Calculated properties

According to PET-OMat-S (machine-learned potential), SnSi2GeO8 (space group C2) ([010] axis strained uniaxially by +1.2%) has a minimum optical phonon frequency ω_min at the Γ point (imaginary modes negative) of 74.51 cm^-1. According to DFT (PBE), ordered Ga0.5Al1.5O3 (space group R3) has a harmonic mean of the directional hole effective masses of 1.826 m_e. According to SevenNet-l3i5 (machine-learned potential), Cu6PtRh (space group P-6m2) (+2% biaxial (10-10) strain at constant perpendicular cell length) has a total energy per atom referenced to zero strain of 10.91 meV per atom and a mean in-plane normal stress in the tension-positive convention of 6.553 GPa. According to PBE+D3(BJ), demicheleite-(Cl) (BiSCl) (under biaxial strain of -1.5% in the (001) plane) has a maximum first-shell bond length around sulfur of 2.705 Å and a strain along the (001) plane normal of 2.495 %. According to PET-OMAD-S+D3(BJ) (machine-learned potential), ZrI4 (space group C2/c) (under biaxial strain of -1.5% in the (001) plane) has a volume of 34.1 Å3/atom. At the HSE06@PBE level, SiGe2N4 (space group P2_1/m) (under biaxial strain of +0.5% in the (001) plane) shows a calculated lowest direct band-gap energy E_dir of 4.463 eV. At the MACE-MPA-0+D3(BJ) (machine-learned potential) level, As2S3 (space group P-1) shows a volume of 24.1 Å3/atom. In experiments on it, the volume is 24.42 Å³/atom (diffraction). At the DFT (PBEsol) level, ZrHf4C2N3 (space group Imm2) shows an electronic density of states near the Fermi level (within about 0.2 eV) of 0.271 states/eV per atom.